Benchmark for Ba6Y2Ti4O17 (P63/mmc)

### Volume
| source | value | notes |
|---|---|---|
| lab | 15.50 Å³/atom | diffraction |
| r²SCAN | 15.63 Å³/atom | calculated |